With MACE-MPA-0 (machine-learned potential), we obtain for niobium pentoxide (Nb2O5) in Pnma a volume of 14.9 Å³ per atom. Experiment gives Nb2O5 (C2/c) a volume of 11.91 Å³/atom (diffraction). With r2SCAN+rVV10, we obtain for Ir3Pt2Ni in C2/m a volume of 13.9 Å³ per atom.